* Li3N in P6/mmm, +0.5% biaxial strain in the (0001) plane: PET-OMAD-S+D3(BJ) (machine-learned potential) lowest optical phonon at the zone centre (negative if imaginary) -81.94 cm⁻¹
* Al3B5N8 in Imm2, no. 44: PET-OMat-S (machine-learned potential) (remark: doubtful: it includes the strain energy of another functional's geometry) formation energy -0.8 eV/atom
* ordered In0.5Ga0.5O in P63/mmc, no. 194: mBJ calculated band gap 0.0 eV
* thallium aluminum phosphide TlAl2P3 in I-4m2, no. 119: PET-OMat-S (machine-learned potential) lowest optical phonon at the zone centre (negative if imaginary) 65.68 cm⁻¹
* palmierite-type strontium orthovanadate: PBE+U volume 15 Å³/atom [measured: volume 14.10 Å³/atom (diffraction)]
* NaYAsBr in P4/mmm, -3% biaxial strain in the (001) plane: PBEsol lowest optical phonon at the zone centre (negative if imaginary) 63.98 cm⁻¹
* cobalt(II,III) sulfide in Fd-3m, no. 227: r2SCAN density of states within about 0.4 eV of the Fermi level 0.620 states/eV per atom
* Hf3ZrO8 in P-42m, +2% biaxial strain in the (001) plane, other dimensions held: PW91 calculated smallest direct gap 4.165 eV
* ordered Si0.5Ge0.5 in Cm, no. 8: PBE+D2 (remark: doubtful: it includes the strain energy of another functional's geometry) formation energy 0.0 eV/atom
* ordered Ba0.5Ca0.5F2 in P4/mmm, no. 123, +1% biaxial strain in the (001) plane: LDA (remark: doubtful) hole mass (harmonic mean over directions) 2.342 m_e
* cubic strontium zirconium trioxide in Pm-3m, no. 221, +3% biaxial strain in the (111) plane: PBE volume 15 Å³/atom [measured: unstrained SrZrO3 (Pnma): volume 13.79 Å³/atom (diffraction)]
* Cu12As4S13 in I-43m, -1% biaxial strain in the (001) plane: PBEsol density of states within about 0.4 eV of the Fermi level 0.336 states/eV per atom, energy relative to the unstrained cell 0.783 meV/atom, mean in-plane stress, positive in tension -0.718 GPa
* ordered ZnSe0.4Te0.6 in C2/m, no. 12: PBE formation energy -0.2 eV/atom
* B3NAs2 in Imm2: PET-MAD-S 1.6 (machine-learned potential) volume 11 Å³/atom
* lithium lanthanum tungsten selenide LiLaW2Se8 in I-4, no. 82: RPBE electron effective mass 0.82 m_e
* zinc-blende gallium(III) antimonide in F-43m, no. 216: HSE06 calculated smallest direct gap 0.262 eV [measured: band gap 0.7 eV (cubic, 300 K)]
* Co-Cu-Sn compound Co3Cu3Sn2 in Pmm2, no. 25: SevenNet-0 (machine-learned potential) formation energy 0.1 eV/atom
* lithium bromide in P63/mmc, no. 194: PBEsol bulk modulus 29 GPa [measured: LiBr (Fm-3m): bulk modulus 23.8 GPa]
* WPI in P-6m2, on the lattice of WPBr: PBE+D3(BJ) density of states within about 0.2 eV of the Fermi level 0.559 states/eV per atom
* tantalum chromium nitride TaCr5N6 in Cm, no. 8, spins ferromagnetic: PBE formation energy -0.6 eV/atom
* MnP-type NiSi in Pnma, at 4 GPa: PET-OMat-S (machine-learned potential) volume 12 Å³/atom [measured: NiSi (Pnma) at ambient pressure: volume 12.09 Å³/atom (diffraction)]
* ordered Mg0.25Cd0.75O in Pm, no. 6: PBEsol calculated band gap 0.3 eV
* marshite (copper monoiodide): SCAN volume 27 Å³/atom [measured: volume 29.08 Å³/atom (diffraction)]
* aluminum(III) oxide in R-3, no. 148, -1.5% biaxial strain in the (0001) plane: PBE static dielectric constant 9 [measured: unstrained Al2O3 (R-3c): static permittivity 9.4 (96% alumina ceramic)]
* barium yttrium niobate in Fm-3m, no. 225, +1.5% biaxial strain in the (110) plane: GW (G0W0 from PBE) calculated band gap 4.2 eV [measured: unstrained Ba2YNbO6 (Fm-3m): band gap 3.8 eV (powder, diffuse reflectance)]
* cooperite (platinous sulfide), +1.5% biaxial strain in the (001) plane: PBE0@PBE calculated band gap 2.4 eV [measured: unstrained PtS (P42/mmc): band gap 0.64 eV (thermal gap)]
* P-aurous bromide: revPBE+D3(BJ) hole mass (harmonic mean over directions) 0.747 m_e
* potassium cobalt titanium oxide K2CoTiO4 in Pmm2, no. 25: PBEsol volume 12 Å³/atom
* hafnium molybdenum oxide HfMoO5 in C2/m, no. 12: PBE calculated band gap 1.8 eV
* SnGeSi2O8 in Pm, at 2.5 GPa: rSCAN calculated band gap 2.8 eV
* HfSSe, isolated sheet, -1% biaxial strain in its plane: LDA ionization potential 5.9 eV
* Cs2FI in R-3m, no. 166: PBEsol volume 38 Å³/atom